{"compound": "V2O5", "space_group": "Cc", "measured": "V2O5 (Pmmn): volume 12.91 Å³/atom (diffraction)", "method": "SevenNet-0 (machine-learned potential)", "mean atomic volume [Å3/atom]": 19}
{"compound": "SrLa", "space_group": "P4/nmm, No. 129", "method": "MACE-MPA-0 (machine-learned potential)", "mean atomic volume [Å3/atom]": 44}
{"compound": "VWTiRu", "space_group": "F-43m, No. 216", "method": "PET-OMAD-S (machine-learned potential)", "mean atomic volume [Å3/atom]": 14}
{"compound": "Al6P5As", "space_group": "P3m1", "system": "at 0.5 GPa", "method": "BEEF-vdW", "mean atomic volume [Å3/atom]": 21}
{"compound": "MgTiO3", "space_group": "Cmc2_1, No. 36", "measured": "MgTiO3 (R-3): volume 10.26 Å³/atom (diffraction)", "method": "rigid-ion Morse (force field)", "mean atomic volume [Å3/atom]": 10}
{"compound": "Sc2As", "space_group": "P4/nmm, No. 129", "method": "PET-MAD-S 1.6 (machine-learned potential)", "mean atomic volume [Å3/atom]": 20}
{"compound": "Zn4SbPN6", "space_group": "Cm, No. 8", "method": "r2SCAN", "mean atomic volume [Å3/atom]": 12}
{"compound": "HfCu2", "space_group": "P6/mmm, No. 191", "system": "+0.75% equibiaxial strain in (0001)", "method": "PET-OMat-S (machine-learned potential)", "mean atomic volume [Å3/atom]": 15}
{"compound": "ScSe", "space_group": "P6_3/mmc, No. 194", "measured": "ScSe (Fm-3m): volume 20.09 Å³/atom (diffraction)", "method": "PET-OMAD-S (machine-learned potential)", "mean atomic volume [Å3/atom]": 20}
{"compound": "Ti2W2Co2CuPt", "space_group": "Fmmm, No. 69", "method": "r2SCAN", "mean atomic volume [Å3/atom]": 14}
{"compound": "CdGaAlSTeSe2", "space_group": "P1, No. 1", "method": "PBEsol", "mean atomic volume [Å3/atom]": 26}
{"compound": "Mo2Al", "space_group": "P-3m1, No. 164", "method": "r2SCAN", "mean atomic volume [Å3/atom]": 15}
{"compound": "Ta2NbS6", "space_group": "Cm, No. 8", "method": "LDA", "mean atomic volume [Å3/atom]": 18}
{"compound": "CoSF", "space_group": "P3m1, No. 156", "method": "optB86b-vdW", "mean atomic volume [Å3/atom]": 13}
{"compound": "MgZn3O4", "space_group": "R-3m", "method": "PET-OMat-S (machine-learned potential)", "mean atomic volume [Å3/atom]": 10}
{"compound": "Ba2Ga2TaNbO10", "space_group": "P-1, No. 2", "system": "+1.2% equibiaxial strain in (001)", "method": "PET-OMAD-S (machine-learned potential)", "mean atomic volume [Å3/atom]": 15}
{"compound": "TiTa3", "space_group": "C2/m, No. 12", "method": "PBEsol", "mean atomic volume [Å3/atom]": 17}
{"compound": "HgGa2Se2", "space_group": "C2/m, No. 12", "method": "r2SCAN", "mean atomic volume [Å3/atom]": 28}
{"compound": "ScIn3GaN5", "space_group": "R3m, No. 160", "system": "-2.25% equibiaxial strain in (0001)", "method": "PBEsol", "mean atomic volume [Å3/atom]": 14}
{"compound": "Pt3Zn2Sb", "space_group": "P-3m1", "method": "r2SCAN", "mean atomic volume [Å3/atom]": 16}
{"compound": "FePTe", "space_group": "P2_1/c, No. 14", "method": "MS0", "mean atomic volume [Å3/atom]": 16}
{"compound": "Lu2BiTe", "space_group": "C2/m, No. 12", "method": "PBEsol", "mean atomic volume [Å3/atom]": 28}
{"compound": "SiC", "space_group": "P3m1, No. 156", "system": "uniaxial strain ∥ [11-20]: +3%", "measured": "unstrained SiC (24-layer polytype, R3m): volume 10.37 Å³/atom (diffraction)", "method": "AM05", "mean atomic volume [Å3/atom]": 11}
{"compound": "Y3AgAu2Cu3In3", "space_group": "Imm2, No. 44", "method": "HSE06", "mean atomic volume [Å3/atom]": 20}
{"compound": "CaCu2SiS4", "space_group": "I-42m, No. 121", "system": "uniaxial strain ∥ [100]: +0.8%", "method": "HSE06", "mean atomic volume [Å3/atom]": 20}
{"compound": "3R-WSe2", "space_group": "R3m", "system": "+1% biaxial strain in the (0001) plane", "measured": "unstrained WSe2 (P63/mmc): volume 20.26 Å³/atom (diffraction)", "method": "PET-OMAD-S+D3(BJ) (machine-learned potential)", "mean atomic volume [Å3/atom]": 19}
{"compound": "L12 Pt3Sn", "space_group": "Pm-3m", "measured": "volume 16.00 Å³/atom (diffraction)", "method": "HSE06", "mean atomic volume [Å3/atom]": 16}
{"compound": "AgI", "space_group": "Cmme", "measured": "AgI (P6mm): volume 34.45 Å³/atom (diffraction)", "method": "rVV10", "mean atomic volume [Å3/atom]": 35}
{"compound": "NaBrF2", "space_group": "P63/mmc", "system": "-1.5% uniaxial strain along [0001]", "method": "PBEsol", "mean atomic volume [Å3/atom]": 18}
{"compound": "CuAsSe", "space_group": "P-3m1, No. 164", "measured": "CuAsSe (Pbcn): volume 21.29 Å³/atom (diffraction)", "method": "r2SCAN", "mean atomic volume [Å3/atom]": 21}
{"compound": "TaTe4", "space_group": "P4/mcc, No. 124", "measured": "TaTe4 (P4cc): volume 28.89 Å³/atom (diffraction)", "method": "LDA", "mean atomic volume [Å3/atom]": 28}
{"compound": "BaNi3", "space_group": "R-3m, No. 166", "system": "uniaxial strain ∥ [0001]: -1%", "method": "r2SCAN+rVV10", "mean atomic volume [Å3/atom]": 19}